First-principles data

Formula & Symmetry & Case & Method & Result & experiment \\
\hline
ScAsS & Pnma, #62 & - & DFT (r2SCAN) & ρ 4.26 g/cm^3; energy relative to the most stable decomposition products 111 meV atom⁻¹; E$_{coh}$ 4.75 eV atom⁻¹ & - \\
(131)-oriented RuAlB surface & Cmcm, #63 & - & DFT (r2SCAN) & work function Φ 4.47 eV & - \\
Cu$_{2}$SiTe$_{3}$ & Cmc2$_{1}$, #36 & temperature: 900, bands: hse06, carriers: holes, doping: 19 & strained cells' levels (r2SCAN, without spin-orbit coupling) & valence-band deformation potential 2.1 eV & - \\
GeOS & I2$_{1}$2$_{1}$2$_{1}$, #24 & - & r2SCANh & calculated electronic band gap 3.59 eV & - \\
ZnSi$_{2}$PN$_{5}$ & Cmc2$_{1}$, #36 & - & HSEsol & calculated electronic band gap 4.14 eV & - \\
La2WO6 & Pmn21 & - & r2SCAN, at 300 K with vibrations & vibrationally corrected r²SCAN volume at room temperature 15.23 A^3/atom & volume 15.04 Å³/atom (298 K, diffraction) \\
Sr4BiAsO & I4mm & - & r2SCAN+rVV10 & net magnetic moment μ 0.00 Bohr magnetons per atom & - \\
sulvanite-type copper vanadium telluride & - & temperature: 900, bands: hse06, carriers: electrons, doping: 19 & AMSET without the carriers' screening of phonons (r2SCAN's bands fitted to HSE06's, with spin-orbit coupling) & electron mobility at 900 K (AMSET) 14 cm² V⁻¹ s⁻¹; AMSET electron mobility along the second-best axis at 900 K 14 cm² V⁻¹ s⁻¹; relative contribution of polar optical phonons to electron scattering in the pure crystal at 900 K 86 %; Fröhlich scattering rate for electrons in the pristine material at 900 K 63.2 per ps; μ$_{e}$ (n = 10¹⁹ cm⁻³, 900 K, AMSET) 10 cm² V⁻¹ s⁻¹; electrical conductivity at an electron concentration of 10¹⁹ cm⁻³ and 900 K (AMSET) 17 S/cm & - \\
Li$_{5}$Si$_{2}$B$_{12}$ & P$\bar{1}$, #2 & - & DFT (r2SCAN) & ρ 1.86 g/cm^3; energy relative to the most stable decomposition products 37 meV atom⁻¹; E$_{coh}$ 5.03 eV atom⁻¹; density of states at the Fermi level 0.06 per eV per atom & - \\
(111)-oriented ScNiC$_{2}$ surface & Amm2, #38 & ISPIN = 1 & DFT (PBEsol) & surface energy σ 1.70 J/m^2 & - \\
TiMoTc2 & Fm-3m & - & DFT (r2SCAN) & ρ(300 K) for 8 nm × 8 nm wire from r2SCAN 33.8 μΩ·cm & - \\
PbPt2S3 & P41212 & - & DFT (r2SCAN) & bulk modulus B$_{0}$ 61 GPa & - \\